Calculated properties

Within GGA-PBE, cubic manganese monosilicide (P2_13) (keeping the MnGe lattice) is found to have a DOS near E_F (about ±0.2 eV) of 0.535 states/eV per atom, a spin polarization around the Fermi energy of -14.51 % and a highest spin moment of any atom of 2.138 μ_B. Measurements on unstrained MnSi (B20, P213) find an ordered moment of 0.4 μB (for Mn, approximate, helical ordered state). Ni4Si3Ge (Pm) (-1.5% biaxial strain in the (010) plane) was studied in GGA-PBE, where its DOS near E_F (about ±0.2 eV) equals 0.273 states/eV per atom, its total energy per atom referenced to zero strain equals 2.637 meV atom⁻¹ and its average in-plane stress (tensile positive) equals -2.073 GPa. Within SCAN, hcp aluminum is found to have a DOS near E_F (about ±0.2 eV) of 0.413 states/eV per atom. Within r²SCAN, a two-dimensional crystal of TiSSe is found to have a DOS near E_F (about ±0.2 eV) of 0.201 states/eV per atom. Within GGA-PBEsol, CdHgSTe (P4/mmm) (on the lattice of PbHgSTe) (remark: doubtful) is found to have a DOS near E_F (about ±0.2 eV) of 0.272 states/eV per atom and an average Fermi velocity of 7.634 10⁵ m/s. cubic SiSn (Pm-3m) was studied in r²SCAN, where its DOS near E_F (about ±0.2 eV) equals 0.515 states/eV per atom, its average Fermi velocity equals 14.69 10⁵ m/s and its energy relative to the C222 phase equals 244.7 meV atom⁻¹. Within rSCAN, cubic perovskite NiLaO3 is found to have a DOS near E_F (about ±0.2 eV) of 0.235 states/eV per atom. orthorhombic SnBeCTe (I2_12_12_1) (pressurized to 1.5 GPa) was studied in TPSS (remark: doubtful), where its DOS near E_F (about ±0.2 eV) equals 0.141 states/eV per atom. Within TPSS, rhombohedral VNbTi2N4 (R3m) is found to have a DOS near E_F (about ±0.2 eV) of 0.516 states/eV per atom. Ba2N (R-3m) was studied in GGA-PBE, where its DOS near E_F (about ±0.2 eV) equals 0.605 states/eV per atom, its average Fermi velocity equals 2.840 10⁵ m/s, its Drude ħω_p (rms average over x, y and z) equals 2.074 eV, its Drude ħω_p (ab-plane component) equals 2.478 eV, its bare c-axis plasma frequency ω_p,c equals 0.793 eV and its direction-averaged resistivity scaling figure of merit (ρ_0λ) equals 34.45 10⁻¹⁶ Ω m². Within optB88-vdW, MgLi (Pm-3m) (on the lattice of MgAg) is found to have a DOS near E_F (about ±0.2 eV) of 0.397 states/eV per atom, an average Fermi velocity of 9.338 10⁵ m/s, a Hill-averaged shear modulus G_H of 21.64 GPa, an isotropic aggregate V_S of 3.910 km/s and a Debye characteristic temperature from elastic data of 490.0 K. Within GGA-PBEsol, tetragonal TaTiBa2O6 (P4/mmm) (+3.38% [100]/[001] shear strain) is found to have a DOS near E_F (about ±0.2 eV) of 0.229 states/eV per atom. A two-dimensional crystal of NiO8F2 was studied in GGA-PBEsol, where its DOS near E_F (about ±0.2 eV) equals 0.527 states/eV per atom, its spin polarization around the Fermi energy equals -87.23 % and its highest spin moment of any atom equals 1.364 μ_B. Within GGA-PBEsol, Sc2PCl3 (P4/mmm) (+3% uniaxial strain along [110]) is found to have a DOS near E_F (about ±0.2 eV) of 0.324 states/eV per atom, a total energy per atom referenced to zero strain of 5.905 meV atom⁻¹ and a uniaxial stress (tension positive) of 2.949 GPa. orthorhombic NbTaP2 (Pmm2) ((001) in-plane biaxial strain of -1%) was studied in GGA-PBEsol (remark: doubtful), where its DOS near E_F (about ±0.2 eV) equals 0.107 states/eV per atom. hcp Hf (P63/mmc) was studied in LAK, where its DOS near E_F (about ±0.2 eV) equals 0.602 states/eV per atom. TaNbMo2 (Pmmm) was studied in LAK, where its DOS near E_F (about ±0.2 eV) equals 0.731 states/eV per atom and its average Fermi velocity equals 6.234 10⁵ m/s. trigonal WSnS4 (P3m1) was studied in SCAN, where its DOS near E_F (about ±0.2 eV) equals 0.215 states/eV per atom. Within LDA, B2 CuSc (Pm-3m) is found to have a DOS near E_F (about ±0.2 eV) of 0.664 states/eV per atom, an average Fermi velocity of 4.893 10⁵ m/s, a Hill-averaged shear modulus G_H of 43.92 GPa, a Hill Young's modulus E_H of 116.0 GPa, an elastic stiffness coefficient c11 of 148.8 GPa and an elastic stiffness coefficient c12 of 86.88 GPa. hexagonal FeBN2 (P-6m2) was studied in LDA, where its DOS near E_F (about ±0.2 eV) equals 0.416 states/eV per atom and its average Fermi velocity equals 3.255 10⁵ m/s. trigonal Sn2CdAu (P-3m1) ((10-10) in-plane biaxial strain of +3%) was studied in r²SCAN, where its DOS near E_F (about ±0.2 eV) equals 0.346 states/eV per atom. Within GGA-PBE, Ag (Im-3m) is found to have a DOS near E_F (about ±0.2 eV) of 0.289 states/eV per atom, an average Fermi velocity of 13.66 10⁵ m/s, an elastic stiffness coefficient c11 of 83.09 GPa, an elastic stiffness coefficient c12 of 92.09 GPa and an elastic stiffness coefficient c44 of 53.13 GPa. hexagonal Ta2CO (P-6m2) (pressurized to 15 GPa) was studied in GGA-PBE, where its DOS near E_F (about ±0.2 eV) equals 0.038 states/eV per atom. orthorhombic PtPdSeTe (Pmm2) (keeping the PdPtSTe lattice) was studied in r²SCAN, where its DOS near E_F (about ±0.2 eV) equals 0.102 states/eV per atom. orthorhombic V2ZrNbSi4 (Pmm2) (pressurized to 12 GPa) was studied in revPBE, where its DOS near E_F (about ±0.2 eV) equals 0.668 states/eV per atom. monoclinic CoPt2TiSi4 (Pm) (uniaxially strained by -1.5% along [010]) was studied in r²SCAN, where its DOS near E_F (about ±0.2 eV) equals 0.336 states/eV per atom. RuCuTi2 (P4/mmm) was studied in TPSS, where its DOS near E_F (about ±0.2 eV) equals 0.950 states/eV per atom and its average Fermi velocity equals 2.710 10⁵ m/s. Within PW91, SnCdSeTe (R3m) (on the lattice of SnGeSeTe) is found to have a DOS near E_F (about ±0.2 eV) of 0.133 states/eV per atom. Within GGA-PBE, cubic Cd2Pt (Fm-3m) (keeping the PtGa2 lattice) is found to have a DOS near E_F (about ±0.2 eV) of 0.326 states/eV per atom, an average Fermi velocity of 10.39 10⁵ m/s, a Hill-averaged shear modulus G_H of 3.74 GPa, a Hill Young's modulus E_H of 11.17 GPa, an elastic stiffness coefficient c11 of 242.2 GPa and an elastic stiffness coefficient c12 of 212.7 GPa. Within r²SCAN, orthorhombic GePb3C3Sn (Pmm2) (uniaxial strain ∥ [100]: -2.25%, transverse dimensions constant) is found to have a DOS near E_F (about ±0.2 eV) of 0.170 states/eV per atom and a uniaxial stress (tension positive) of -3.289 GPa. tetragonal Ni2FeMn (P4/mmm) was studied in GGA-PBE, where its DOS near E_F (about ±0.2 eV) equals 0.761 states/eV per atom, its average Fermi velocity equals 3.642 10⁵ m/s, its spin polarization around the Fermi energy equals -43.26 % and its highest spin moment of any atom equals 3.385 μ_B. Within GGA-PBEsol, antifluorite Mg2Sn (Fm-3m) is found to have a DOS near E_F (about ±0.2 eV) of 0.080 states/eV per atom, a Hill-averaged shear modulus G_H of 28.85 GPa, a Hill Young's modulus E_H of 71.03 GPa, an elastic stiffness coefficient c11 of 76.80 GPa, an elastic stiffness coefficient c12 of 27.62 GPa and an elastic stiffness coefficient c44 of 32.10 GPa. When it is measured, the shear modulus is 34.2 GPa (single crystal, isotropic average of measured single-crystal elastic constants), the C11 is 82.4 GPa (sound velocities), the C12 is 20.8 GPa (sound velocities) and the C44 is 36.6 GPa.